Benchmark for (NH3OH)2C4O4N10·H2O (P21)

### Volume
| source | value | notes |
|---|---|---|
| r²SCAN+rVV10 | 9.03 Å³/atom | calculated |
| expt. | 9.49 Å³/atom | 173 K, diffraction |